tetragonal AuLa$_{5}$ in P4/mmm, No. 123 was studied in SevenNet-0 (machine-learned potential), where its C44 equals 4.22 GPa, its ν (Hill average) equals 0.430, its longitudinal sound velocity v$_{l}$ (polycrystalline) equals 2.342 km/s, its isotropic aggregate V$_{S}$ equals 0.820 km/s and its Debye temperature derived from elastic moduli equals 85.45 K.
A neutral C-on-Si antisite in hexagonal AuV$_{4}$SiC$_{2}$ in P-6m2, No. 187 (32-atom supercell, referenced to the pure elements) was studied in r2SCAN+SOC, where its formation energy E$_{f}$ equals 2.62 eV.
Within N12, monoclinic Al$_{3}$Ir$_{2}$Ca$_{2}$ in C2/m, No. 12 is found to have an electronic density of states near the Fermi level (within about 0.2 eV) of 0.474 states/eV per atom.
Within HSE06, Sn substituting for Ga in Ta2GaC MAX phase in P63/mmc (1 in 8) is found to have an energy of substitution of 0.83 eV.
the hexagonal Ni$_{2}$Nb(10-10) surface in P6$_{3}$/mmc, No. 194 (12.3 Å thick layer) was studied in HSE03 (remark: doubtful: it includes the strain energy of another functional's geometry), where its γ$_{surf}$ equals 2.28 J/m2.
Within HSE06, the monoclinic CdMg$_{2}$Se$_{3}$(010) surface in Cc, No. 9 (19.0 Å thick layer) is found to have an ionization energy of 6.73 eV.
monoclinic In$_{6}$NP$_{3}$As$_{2}$ in Cm, No. 8 was studied in r²SCAN, where its unit-cell edge length a equals 15.26 Å, its b lattice parameter equals 4.113 Å and its cell parameter along the c axis equals 9.802 Å.
The (100) surface of orthorhombic UBC (uranium borocarbide) in Cmcm, No. 63 (9.0 Å thick layer) was studied in PBEsol+SOC, where its electronic density of states near the Fermi level (within about 0.2 eV) equals 1.564 states/eV per atom.
Within BLYP, tetragonal Zn$_{4}$Ru in I4/m, No. 87 is found to have an electronic density of states near the Fermi level (within about 0.2 eV) of 0.417 states/eV per atom.
The (100) surface of BaIr2As2 in I4/mmm (4.0 Å film) was studied in r²SCAN, where its γ$_{surf}$ equals 0.95 J/m2.
Within WC, the tetragonal Rh$_{2}$V$_{3}$(101) surface in I4/mmm, No. 139 (8.6 Å thick layer) is found to have an electronic density of states near the Fermi level (within about 0.2 eV) of 1.218 states/eV per atom.
Within PBEsol+DMFT, a neutral C vacancy (6-fold site) in Y2FeC4 in Ibam (28-atom cell) is found to have a largest screened d-shell local moment in the paramagnetic phase of 0.230 Bohr magnetons and a max. d-shell μ$_{inst}$ of 1.747 Bohr magnetons.
The (11-20) surface of SrRuOsO6 in P312 (7.9 Å film) was studied in PBEsol, where its γ$_{surf}$ equals 1.08 J/m2.
The (010) surface of Al2Te3 in Cc (6.3 Å film) was studied in HSE06, where its calculated smallest valence-to-conduction band gap at the same k-point equals 1.869 eV. When bulk Al2Te3 (wurtzite, P63mc) is measured, the optical gap is 2.2 eV (300 K).
Within HISS, a free-standing 2D crystal of ordered InSe$_{0.5}$S$_{0.5}$ is found to have an ionization energy of 6.94 eV.
Within HISS, the orthorhombic Hg$_{2}$MgTe$_{3}$(100) surface in Cmc2$_{1}$, No. 36 (6.9 Å thick layer) is found to have a conduction band minimum below the vacuum level of 3.53 eV.
Within HSE06, cubic Al$_{2}$Y$_{6}$N in Fm-3m, No. 225 is found to have a calculated bandgap energy of 0.00 eV.
Within PBEsol+D3(BJ), hexagonal AgCeGe in P6$_{3}$mc, No. 186 is found to have a highest spin magnetic moment among all atomic sites of 0.790 Bohr magnetons. Experimentally, it has an ordered moment of 1.6 μB (for Ce, neutron powder diffraction).
Within HSE06, As-site S in rhombohedral Cu$_{4}$BaAs$_{2}$ in R-3m, No. 166 (1-in-8 replacement) is found to have an energy of substitution of -0.15 eV.
Within r²SCAN, the tetragonal PdIr$_{2}$Ti$_{3}$(110) surface in P4/mmm, No. 123 (8.1 Å thick layer) is found to have an electronic density of states near the Fermi level (within about 0.2 eV) of 0.918 states/eV per atom.
monoclinic Al$_{5}$Cu$_{7}$Zr in Cm, No. 8 was studied in HSE06, where its electronic density of states near the Fermi level (within about 0.4 eV) equals 0.226 states/eV per atom.
Within PBEsol, the tetragonal InFeZr$_{2}$(110) surface in P4/mmm, No. 123 (11.1 Å thick layer) is found to have a γ$_{surf}$ of 1.52 J/m2.
cubic CuCo$_{4}$Se$_{8}$ in F-43m, No. 216 was studied in PBEsol, where its B$_{0}$ equals 69 GPa.
Within r2SCAN+D4, a neutral Cd-on-S antisite in CdHg2STe2 in C2 (24-atom cell, from the pure elements) (remark: doubtful: it includes the strain energy of another functional's geometry) is found to have a formation energy E$_{f}$ of 1.64 eV.
Within SOGGA11, a neutral Zr vacancy in Zr2Cu2GeSiAs2 in P-4m2 (32-atom cell, from the pure elements) (remark: doubtful: it includes the strain energy of another functional's geometry) is found to have a formation energy E$_{f}$ of 4.44 eV.
Within HISS+SOC, a free-standing 2D crystal of monoclinic ordered Sb$_{2}$SSe$_{0.5}$Te$_{1.5}$ in Cm, No. 8 (2-layer) is found to have a calculated bandgap energy of 0.18 eV.
Within r2SCAN+rVV10+SOC, the rhombohedral La$_{2}$SrP(11-20) surface in R3m, No. 160 (6.1 Å thick layer) is found to have a workfunction of 2.63 eV.
Within r²SCAN, Zn2Sn2AsP2Sb in P1 is found to have a unit-cell edge length a of 5.875 Å, a b lattice parameter of 5.877 Å, a cell parameter along the c axis of 7.180 Å, a calculated density of 5.147 g/cm^3, an average nearest-neighbor distance ⟨d$_{NN}$⟩ of 2.460 Å and an average distance d$_{avg}$ from As to the 4 nearest atoms of 2.567 Å.
the trigonal Ir$_{2}$YO$_{6}$(11-20) surface in P-31m, No. 162 (7.8 Å thick layer) was studied in PBEsol (remark: not the ground state; doubtful: the cells may differ in a second way, such as a distortion that only some of them made, so their differences needn't come from the stated change), where its highest spin magnetic moment among all atomic sites equals 0.089 Bohr magnetons.
the rhombohedral In$_{3}$La$_{4}$(10-10) surface in R-3, No. 148 (8.4 Å thick layer) was studied in r²SCAN, where its γ$_{surf}$ equals 0.80 J/m2.
Cu-site Pt in cubic AlCu$_{2}$Ti in Fm-3m, No. 225 (1-in-16 replacement) was studied in PET-OMAD-S (machine-learned potential), where its energy of substitution equals -1.40 eV.
Within r²SCAN, the trigonal Sn$_{3}$CuAuCo(10-10) surface in P-3m1, No. 164 (7.0 Å thick layer) is found to have an electronic density of states near the Fermi level (within about 0.2 eV) of 0.608 states/eV per atom.